Simulation summary

A15 triniobium aluminide / DFT (r2SCAN) / average volume per atom: 17.4 Å³/atom
TiMo4Cu (F-43m, cubic) / r2SCAN-L / average volume per atom: 16.5 Å³/atom
chalcopyrite CuBSe2 (I-42d, tetragonal), (001) in-plane biaxial strain of -4.5% / vdW-DF-cx / average volume per atom: 16.0 Å³/atom
MgRh5P (P4/mmm, tetragonal) / MS-B86bl / average volume per atom: 14.2 Å³/atom
W3Pb (Pm-3n, cubic), (111) in-plane biaxial strain of +1.5% / EAM (force field) / average volume per atom: 19.2 Å³/atom
Ag2HfSO6 (Fm-3m, cubic), at a pressure of 10 GPa / hybrid DFT (HSE06) / average volume per atom: 9.9 Å³/atom
C28H20F4N6 (P2_1/m, monoclinic), at a pressure of 3 GPa / rVV10 / average volume per atom: 8.7 Å³/atom; vs experiment: C28H20F4N6 (P21/m) at ambient pressure: volume = 10.30 Å³/atom (200 K, diffraction)
TiRh7 (Fm-3m, cubic), (110) in-plane biaxial strain of -1% / SevenNet-l3i5 (machine-learned potential) / average volume per atom: 14.1 Å³/atom
BiSb3Te3 (R-3m, rhombohedral) / optPBE-vdW / average volume per atom: 34.6 Å³/atom
Pb2BiNbO6 (C2/m, monoclinic) / MACE-MPA-0 (machine-learned potential) / average volume per atom: 15.6 Å³/atom
Ti4GaSn (P-6m2, hexagonal), (0001) in-plane biaxial strain of +1% / PET-MAD-S 1.6 (machine-learned potential) / average volume per atom: 17.4 Å³/atom
TaCoSe5 (Cmcm), +0.75% uniaxial strain along [100] / rVV10 / average volume per atom: 21.7 Å³/atom